DFT results

Compound	Symmetry	Case	experiment	Functional	Volume [Å³ per atom]
Ba2CoMoO6	P4/mmm	-	Ba2CoMoO6 (Fm-3m): volume 13.22 Å³/atom (diffraction)	MACE-MPA-0 (machine-learned potential)	14.2
rock-salt RbBr	Fm-3m	pressure: 4 GPa	RbBr (Fm-3m) at ambient pressure: volume 40.65 Å³/atom (diffraction)	MACE-MPA-0+D3(BJ) (machine-learned potential)	33.6
Sr2TiSnO6	I4/m	-	-	SevenNet-0 (machine-learned potential)	13.0
Hg2Zn2As2BrCl	P3m1	-	-	PET-OMAD-S (machine-learned potential)	26.2
BaSr2Ti3O9	Cmmm	-	-	SevenNet-0 (machine-learned potential)	12.6
W3Re	P2/m	-	-	EAM (force field)	15.1
Ga3PSb2	P3m1	-	-	PBEsol	25.6
HfTaNbC3	I4mm	-	-	SevenNet-l3i5 (machine-learned potential)	11.8
NbAs	I41md	-2.4% biaxial strain parallel to (001)	unstrained NbAs (I41md): volume 17.39 Å³/atom (diffraction)	CHGNet 0.3.0 (machine-learned potential)	17.8
CaC2	P-1	started as P-1 (form 1)	volume 16.32 Å³/atom (diffraction)	PBEsol	15.5
RbFe2S3	Cmcm	uniaxial [100] strain of -0.8%	unstrained RbFe2S3 (Cmcm): volume 23.52 Å³/atom (diffraction)	MACE-MPA-0 (machine-learned potential)	22.0
FeNiB2	Pmc21	+0.8% uniaxial strain along [010]	-	PET-OMat-S (machine-learned potential)	7.9
rock-salt PbTe	Fm-3m	+1.2% uniaxial strain along [001]	unstrained PbTe (Fm-3m): volume 33.90 Å³/atom (diffraction)	CHGNet 0.3.0 (machine-learned potential)	35.6
Ti4Cr2AlSn	R-3m	-	-	PBE	15.7
Zr2Ti3N5	R-3m	+1.5% biaxial strain parallel to (0001)	-	MACE-MPA-0 (machine-learned potential)	10.8
InCrF4	P-43m	-	-	PBE	21.8